Ca2FeH6 [Fm-3m] by r²SCAN (remark: without LO-TO splitting) => highest Γ-point phonon frequency 1753 1/cm
VFeCl6, atomically thin sheet by r2SCAN+rVV10 => magnetic moment 0.38 Bohr magnetons per atom
LaYLu2O6 [P-3m1] by SevenNet-0 (machine-learned potential) => mean atomic volume 15.6 Å3/atom
Pb2CGe [P3m1] by PBE => E_form 1.02 eV/atom
In2AlSb3 [C222] by PBE0 (remark: doubtful: it includes the strain energy of another functional's geometry) => relative energy E_rel (reference: I-4m2 ordering) -2.903 meV atom⁻¹
monoclinic In2GeSiO7 [Cm, monoclinic], +2.4% (001) biaxial strain by SevenNet-0 (machine-learned potential) => mean atomic volume 13.2 Å3/atom
Li2NaPb [Fm-3m] by PBEsol => density of states N(E) averaged over approximately EF ± 0.2 eV 0.422 states/eV per atom, Fermi-surface average of vF 6.462 10⁵ m/s
monoclinic ordered Si0.5Ge2.5N4 [Cc, monoclinic], -1.6% (001) biaxial strain by HSE06 => calculated VBM–CBM gap 4.55 eV
orthorhombic ordered MoSe0.5Te1.5 [Imm2, orthorhombic] by rev-vdW-DF2 => hole effective mass (harmonic mean over directions) 1.446 mₑ
trigonal PtS2 [P-3m1, trigonal] by PBE+D3(BJ) => mean atomic volume 17.3 Å3/atom [measured: volume 18.26 Å³/atom (diffraction)]
γ-TiAl, keeping the TiGa lattice by WC => second-order elastic constant C13 116.5 GPa, second-order elastic constant C33 179.8 GPa, second-order elastic constant C44 136.2 GPa, Voigt-Reuss-Hill Poisson ratio ν_VRH 0.272, polycrystalline longitudinal sound velocity 7.661 km/s, vt (polycrystal) 4.291 km/s [measured: unstrained TiAl (γ, P4/mmm): Poisson's ratio 0.238]
tetragonal SrLaGaO4 [I4mm, tetragonal], ε_biax = -1.5% in the (100) plane, all other strains zero by PBEsol => static εr 26.3 [measured: unstrained SrLaGaO4 (I4/mmm): static permittivity 22]